Computed values

Task: estimate the HISS result for Y₂Sn₃ (#63).
Answer: cell volume per atom 28.1 A^3/atom

Task: estimate the r²SCAN result for PtCo₃B₂ (#42).
Answer: formation energy from the elements -0.12 eV atom⁻¹

Task: estimate the HSE06+D3(BJ) result for C₆H₅I₂N (#19) (+1% biaxial strain in the (010) plane).
Answer: theoretical bandgap 3.79 eV

Q: What does PBEsol+DMFT give for Ti₃W (#71)?
A: The theoretical bandgap is 0.00 eV.

Task: estimate the GGA-PBEsol result for NiTi austenite.
Answer: formation energy from the elements -0.36 eV atom⁻¹
As measured, it has a formation enthalpy of -67 kJ/mol (B2).

Task: estimate the r²SCAN result for Nb₈CuNi₃Ga₁₂ (#166) (on the lattice of Nb8CuNi3Al12).
Answer: theoretical bandgap 0.00 eV

Q: What does WC give for Ge₄SiC (#156)?
A: The density of electronic states g(E) within roughly 0.2 eV on either side of the Fermi level is 0.133 states/eV per atom.

Q: What does WC give for Pd₈Sn₃ (#12) (+1.5% uniaxial strain along [100])?
A: The theoretical bandgap is 0.00 eV.

Task: estimate the r²SCAN result for Ba4Sr3MgSn4 (Pm).
Answer: effective mass of electrons 0.20 m_e

Task: estimate the HSE result for ZnBH₅ (#15).
Answer: formation energy from the elements 0.04 eV atom⁻¹

Q: What does HSE give for Cu₂ZnGeS₂Te₂ (#5)?
A: The theoretical direct gap E_g,dir is 1.039 eV.

Q: What does PET-OMAD-S (machine-learned potential) give for Ag₂CaGe (#225)?
A: The C11 is 62.97 GPa, the C12 is 68.41 GPa and the C44 is 15.16 GPa.

Q: What does PBEsol+DMFT give for MnZn2 (P4/mmm) (remark: not the ground state)?
A: The long-time d-shell moment in the paramagnet (maximum over sites) is 2.724 Bohr magnetons and the largest instantaneous d-electron local moment is 3.027 Bohr magnetons.

Task: estimate the r²SCAN result for Rb₂InH₅ (#123) (on the lattice of K2InH5).
Answer: C33 73.28 GPa, C44 20.67 GPa, Hill-averaged Poisson ratio 0.254, longitudinal wave velocity of the polycrystalline aggregate 3.686 km/s, shear sound speed (polycrystalline) 2.117 km/s and elastic Debye temperature θ_D 269.4 K

Task: estimate the MACE-MPA-0 (machine-learned potential) result for Re₄Fe₂CoNi₃ (#99).
Answer: C11 233.8 GPa, C12 314.7 GPa, C13 243.3 GPa, C33 402.7 GPa and C44 147.8 GPa

Q: What does HSE12s give for CsNaBr2 (P4/nmm) (on the lattice of CsAgBr2) (remark: doubtful)?
A: The direction-averaged hole mass m_h (harmonic mean) is 1.180 m_e.

Q: What does r²SCAN give for Li₂CdGeSe₂Te₂ (#42)?
A: The theoretical bandgap is 0.91 eV.

Task: estimate the r²SCAN result for HgIn₄Sb₄Se (#160).
Answer: formation energy from the elements -0.25 eV atom⁻¹

Task: estimate the GGA-PBEsol result for CaAgTeF (#129) (+0.5% uniaxial strain along [001]).
Answer: theoretical bandgap 1.32 eV

Q: What does r²SCAN give for Zn₆S₂Te₃Se (#1) (at 4 GPa)?
A: The theoretical direct gap E_g,dir is 1.973 eV.

Task: estimate the r²SCAN result for Ti6Ga2O (Fm-3m).
Answer: polycrystalline shear modulus in the Voigt-Reuss-Hill approximation 60.38 GPa, Young's modulus E in the Hill approximation 159.2 GPa, C11 183.9 GPa, C12 126.8 GPa, C44 99.15 GPa and Hill-averaged Poisson ratio 0.318

Task: estimate the GGA-PBEsol result for tantalum disilicide (#12).
Answer: theoretical bandgap 0.00 eV
As measured, TaSi2 (P6422) has a band gap of 0 eV (a metal, no gap).

Q: What does r²SCAN give for WCo₂Zn (#123) (-2.4% biaxial strain in the (001) plane)?
A: The lattice constant a is 2.637 angstrom, the lattice constant c is 6.846 angstrom, the density is 12.80 g cm⁻³, the mean nearest-neighbour (NN) spacing is 2.511 angstrom, the shortest Zn nearest-neighbour distance is 2.490 angstrom and the d_max from Zn to its first coordination shell is 2.637 angstrom.

Task: estimate the PET-OMat-S (machine-learned potential) result for ordered Ga₀.₆₂₅Al₀.₃₇₅Sb₀.₇₅As₀.₂₅ (#8).
Answer: formation energy from the elements -0.20 eV atom⁻¹

Task: estimate the r²SCAN result for Mn₂CoPt₂Ni₃ (#38).
Answer: formation energy from the elements -0.30 eV atom⁻¹

Q: What does LDA give for Ni₃PdPt₄Pb₄ (#8)?
A: The density of electronic states g(E) within roughly 0.4 eV on either side of the Fermi level is 0.809 states/eV per atom.

Q: What does SCAN give for Zr₆InSi (#187) (remark: doubtful: it includes the strain energy of another functional's geometry)?
A: The formation energy from the elements is -0.33 eV atom⁻¹.

Q: What does PBEsol+DMFT give for CsCl-type CoSi (Pm-3m) (-4.5% biaxial strain in the (001) plane, other dimensions held)?
A: The long-time d-shell moment in the paramagnet (maximum over sites) is 0.215 Bohr magnetons, the largest instantaneous d-electron local moment is 1.280 Bohr magnetons and the quasiparticle mass renormalisation is 1.397.

Task: estimate the r²SCAN result for CrRu₃ (#221).
Answer: cell volume per atom 13.1 A^3/atom

Task: estimate the optB88-vdW result for rock-salt zinc oxide.
Answer: cell volume per atom 9.9 A^3/atom
In the lab, ZnO (P63mc) shows a volume of 11.90 Å³/atom (293 K, diffraction).

Task: estimate the PBEsol+SOC result for SmFe2C2 (I4/mmm).
Answer: theoretical bandgap 0.00 eV

Task: estimate the HSE result for Nb₉AsO₂₅ (#85) (-3% uniaxial strain along [110]).
Answer: lattice constant c 3.848 angstrom, density 4.708 g cm⁻³, mean nearest-neighbour (NN) spacing 1.817 angstrom, shortest Nb nearest-neighbour distance 1.766 angstrom, d_max from Nb to its first coordination shell 2.300 angstrom and average strain perpendicular to the loading direction 0.764 %